PBE0 gives ordered ZnSe0.8Te0.2 (No. 119) a computed band gap of 2.8 eV. DFT (PBEsol) gives tausonite (SrTiO3) (uniaxial [110] strain of +2.4%, laterally clamped) (remark: without LO-TO splitting) a top optical phonon of 519 cm⁻¹. Experiment gives unstrained SrTiO3 (cubic perovskite, Pm-3m) a highest zone-centre phonon of 546.1 cm⁻¹ (single crystal, 300 K, FTIR reflectivity). rVV10 predicts that SnTe (No. 62) has a volume of 34 Å³ per atom. Experimentally, SnTe (Fm-3m) has a volume of 31.55 Å³/atom (diffraction). rVV10 predicts that Au8WSSe6 (No. 156) has an energy of formation of 0.3 eV per atom.